Computed values

When ScIn$_2$LaO$_6$ (R3) is calculated with LDA, the calculated bandgap energy is 2.56 eV.
We ran HSE06 on AlSc$_2$N$_3$ (I4/mmm) and found that its calculated max. energy gap near E$_F$ is 1.342 eV and its calculated gap between the highest occupied and lowest unoccupied levels is 1.342 eV.
When Al$_2$BiScO$_6$ (P4$_2$/mcm) is calculated with SevenNet-0+D3(BJ) (machine-learned potential), the formation energy from the elements is -2.68 eV atom⁻¹.
When neutral oxygen at an interstitial site in TlLuSe$_2$ (R$\bar{3}$m) (28-atom simulation cell, with respect to the elemental phases) is calculated with PBEsol, the formation energy is -1.26 eV.
We ran r²SCAN+rVV10 on a neutral O vacancy (next to 2 Mg and 4 Ni) in MgNiO2 (C2/m) (24-atom cell) (remark: doubtful: the moment doesn't fit the electron count, so bands are partly filled on this k-mesh) and found that its total spin magnetic moment of the cell is 10.12 μB and its largest atomic spin magnetic moment is 1.635 μB.
We ran LDA on the (010) surface of TiGeSi (Fdd2) (4.3 Å thick layer) and found that its ⟨d$_{NN}$⟩ is 2.468 Å, its geometric slab thickness excluding atomic radii is 2.635 Å and its minimum interatomic distance is 2.449 Å.
When the (111) surface of NaTl-type LiZn (Fd-3m) (14.2 Å film) is calculated with PBE, the ⟨d$_{NN}$⟩ is 2.629 Å, the geometric slab thickness excluding atomic radii is 13.46 Å and the minimum interatomic distance is 2.571 Å.
We ran PBEsol on rock salt indium(III) antimonide and found that its mean atomic volume is 27.5 Å³/atom. Experiment gives InSb (F-43m) a volume of 33.98 Å³/atom (diffraction).